First-principles data

Calculations on Ru2Si (space group Pnma) with PBEsol yield a lattice constant a of 5.232 Å, a lattice constant b of 3.992 Å, a lattice constant c of 7.380 Å, a density of 9.920 g/cm³, a mean distance to the nearest neighbour of 2.436 Å and a shortest distance between two atoms of 2.434 Å. In the lab, Ru2Si (Pnma) shows a density of 9.749 g/cm³ (X-ray).
With PBEsol, we obtain for Co3B (tricobalt boride) (space group Pnma) a lattice constant a of 5.085 Å, a lattice constant b of 6.533 Å, a lattice constant c of 4.342 Å, a density of 8.638 g/cm³, a mean distance to the nearest neighbour of 2.013 Å and a shortest distance between two atoms of 2.000 Å. In experiments on it, a = 5.221, b = 6.631, c = 4.408 Å (diffraction, on the paper's own axes) and the density is 8.13 g/cm³ (orthorhombic, theoretical density).
Calculations on TaWMo (space group Fmm2) with PBE yield a lattice constant a of 3.208 Å, a lattice constant b of 4.584 Å, a lattice constant c of 13.53 Å, a density of 15.38 g/cm³, a mean distance to the nearest neighbour of 2.738 Å and a shortest distance between two atoms of 2.713 Å.
Calculations on CoSbO4 (space group Imma) with PBEsol yield a lattice constant a of 5.646 Å, a lattice constant b of 6.241 Å, a lattice constant c of 8.224 Å, a density of 5.609 g/cm³, a mean distance to the nearest neighbour of 1.926 Å and a shortest distance between two atoms of 1.902 Å.
Calculations on Ba2SrTi3O9 (space group P4mm) with LDA yield a lattice constant a of 3.911 Å and a lattice constant c of 11.78 Å.
With PBE, we obtain for SnSiO4 (space group I41/amd) a lattice constant a of 6.560 Å, a lattice constant c of 6.134 Å, a density of 5.305 g/cm³, a mean distance to the nearest neighbour of 1.729 Å and a shortest distance between two atoms of 1.655 Å.
With PBEsol, we obtain for Zn (zinc metal) (space group Fm-3m) a lattice constant a of 3.841 Å.
With PBE, we obtain for ordered Cd0.5Mg0.5S (space group P3m1) a lattice constant a of 4.123 Å and a lattice constant c of 6.674 Å.
With PBE, we obtain for Fe substituting for Ni (next to 8 Zn) in Ni5Zn2Al3 (space group P4/mmm) (20% Fe) a lattice constant a of 2.844 Å, a lattice constant c of 15.15 Å, a mean distance from the doped site to its 8 nearest neighbours of 2.589 Å and a change in volume per atom of 1.179 %.
With r2SCAN, we obtain for Ba2TaSnO6 (space group P4/mmm) a lattice constant a of 4.157 Å and a lattice constant c of 8.418 Å.
Calculations on LiCuO (space group I4/mmm) with PBEsol yield a lattice constant a of 8.353 Å, a lattice constant c of 3.836 Å, a density of 4.293 g/cm³, a mean distance to the nearest neighbour of 1.869 Å and a mean distance from Li to its 4 nearest neighbours of 1.986 Å. In experiments on LiCuO (I4/mmm), a = 8.514, c = 3.809 Å (diffraction).
With PBE, we obtain for an atomically thin sheet of ordered Ta0.5Nb0.5S2 a lattice constant a of 3.383 Å, a lattice constant b of 5.859 Å, a mean distance to the nearest neighbour of 2.478 Å, a height between the outermost atoms of 3.071 Å and a mean distance from Ta to its 6 nearest neighbours of 2.476 Å.
Calculations on an Au dopant on a Mn site in manganese metagermanate ilmenite (1 of 8 replaced) with r2SCAN yield a lattice constant a of 5.029 Å, a lattice constant c of 14.47 Å, a mean distance from the doped site to its 6 nearest neighbours of 2.373 Å and a change in volume per atom of 1.206 %.
Calculations on Zn substituting for Co in hcp Co (space group P63/mmc) (4.17% Zn) with PBEsol yield a lattice constant a of 2.462 Å, a lattice constant c of 3.983 Å, a mean distance from the doped site to its 12 nearest neighbours of 2.484 Å and a change in volume per atom of 0.748 %.
Calculations on a (110) film of MnNi2 (about 8 Å thick) with PBE yield a lattice constant a of 3.719 Å, a lattice constant b of 10.21 Å, a mean distance to the nearest neighbour of 2.438 Å and a height between the outermost atoms of 5.992 Å.
Calculations on a Fe dopant on a Zn site (site 4 of 4) in MgZn2O3 (space group P3m1) (8.33% Fe doping) with PBEsol yield a lattice constant a of 3.256 Å, a lattice constant c of 15.55 Å, a mean distance from the doped site to its 4 nearest neighbours of 1.965 Å and a change in volume per atom of 0.275 %.
With r2SCAN, we obtain for an As dopant on a S site in a sheet of Hf3Se5S (1 of 4 replaced) a lattice constant a of 6.468 Å, a height between the outermost atoms of 3.199 Å, a mean distance from the doped site to its 3 nearest neighbours of 2.626 Å and a change in area per atom of -0.526 %.
Calculations on a Mg dopant on an In site (12-fold site) in ordered In0.6Ga0.4 (space group I4/mmm) (1 of 15 replaced) with PBE yield a lattice constant a of 3.298 Å, a lattice constant c of 21.64 Å, a mean distance from the doped site to its 12 nearest neighbours of 3.312 Å and a change in volume per atom of -1.199 %.
Calculations on δ-Ni2Al3 (space group P-3m1) with PBE yield a lattice constant a of 4.042 Å, a lattice constant c of 4.907 Å, a density of 4.743 g/cm³, a mean distance to the nearest neighbour of 2.445 Å and a mean distance from Al to its 6 nearest neighbours of 2.512 Å. Measurements on Ni2Al3 (P-3m1) find a = 4.036, c = 4.897 Å (D5_13) and a density of 4.9 g/cm³.
With PBEsol, we obtain for a (110)-oriented film of NaBi (approximately 14 Å thick, {100} in cubic notation) a lattice constant a of 4.806 Å, a lattice constant b of 4.809 Å, a mean distance to the nearest neighbour of 3.265 Å and a height between the outermost atoms of 12.50 Å.
With rVV10, we obtain for GeBi2Te4 (space group R3m) (under -1.5% of biaxial strain in the (0001) plane (on the ordered crystal's own axes)) a lattice constant a of 4.357 Å and a lattice constant c of 42.98 Å.
With PBEsol, we obtain for GeSnPCl (space group R3m) a lattice constant a of 3.916 Å, a lattice constant c of 20.36 Å, a density of 4.750 g/cm³, a mean distance to the nearest neighbour of 2.734 Å and a shortest distance between two atoms of 2.579 Å.
Calculations on a Ga dopant on a Si site (site 3 of 5) in ordered Ge0.5Si2.5N4 (space group Pm) (1 of 10 replaced) with PBEsol yield a lattice constant a of 7.720 Å, a lattice constant b of 2.952 Å, a lattice constant c of 7.785 Å, a mean distance from the doped site to its 4 nearest neighbours of 1.879 Å and a change in volume per atom of 2.206 %.
Calculations on an In dopant on a Mg site in MgMnTe2 (space group P-4m2) (1 of 8 replaced) with PBE yield a lattice constant a of 4.540 Å, a lattice constant c of 6.399 Å, a mean distance from the doped site to its 4 nearest neighbours of 2.968 Å and a change in volume per atom of 0.960 %.